formula	space group	system	functional	remark	maximum zone-center phonon frequency (no LO-TO splitting) [cm⁻¹]	lab value
Mg₅Au intermetallic	P4/mmm	-	HSE06	without LO-TO splitting	247	-
calcium iron niobium oxide Ca₃FeNb₂O₉	P3̄m1	-	PBEsol	without LO-TO splitting	832	-
MgTlSbCl₆	P312	-	PET-OMat-S (machine-learned potential)	without LO-TO splitting	271	-
rubidium lithium magnesium telluride RbLiMgTe₂	I4̄m2	-	PBEsol	without LO-TO splitting	317	-
In5AlAs6	P3m1	-	N12	without LO-TO splitting	363	-
SiGe	R3̄m	-	PBEsol	without LO-TO splitting	481	Si0.5Ge0.5 (diamond-type random alloy, Fd-3m): highest zone-centre phonon = 490 cm⁻¹ (film, 300 K, Raman scattering)
D022 VNi₃	I4/mmm	(001) plane strained biaxially by -0.75%	MEAM (force field)	without LO-TO splitting	430	-
NbRuNiAl intermetallic	P4mm	-	PBEsol	without LO-TO splitting	330	-
Nb₂Ni intermetallic	I4/mcm	-	PET-OMat-S (machine-learned potential)	without LO-TO splitting	319	-
Mg₃Hg₄S₅Se₂	R3m	-	PBEsol	without LO-TO splitting	365	-
PbSn intermetallic	R3̄m	-	PET-OMat-S (machine-learned potential)	without LO-TO splitting	155	-
In4BiSb2Se	I-42m	+2% biaxial strain in the (100) plane	r2SCAN	without LO-TO splitting	163	-
Co2NiAl2	R3m	-	PBEsol	without LO-TO splitting	401	-
potassium lithium antimonide KLi₂Sb	R3m	-	BLYP	without LO-TO splitting	375	-
scandium indium nitride ScIn₂N₃	P3̄m1	(0001) plane strained biaxially by -1.5%	PBEsol	without LO-TO splitting	605	-
ScRhSi	P-62m	-	SevenNet-l3i5 (machine-learned potential)	without LO-TO splitting	346	-